First-principles data

Crystal; Space group; Method; V/N [Å³ per atom]; observed
BaPtZn; P2_13; r2SCAN; 27; -
AlCu11GdNb3O16; P1; r2SCAN; 13; -
Ca2SiO4; R-3; r2SCAN; 14; Ca2SiO4 (P21/c): volume = 12.32 Å³/atom (diffraction)
Ca5Cd2O7; R-3m; r2SCAN+rVV10; 13; -
Cu3Mg2O6Sb; C2/m; r2SCAN; 12; -
Ba6O13Zr4; P4/mmm; r2SCAN; 17; -
O6V3Y; C2/m; r2SCAN; 12; -
Bi2Ca4Se; Fd-3m; r2SCAN; 39; -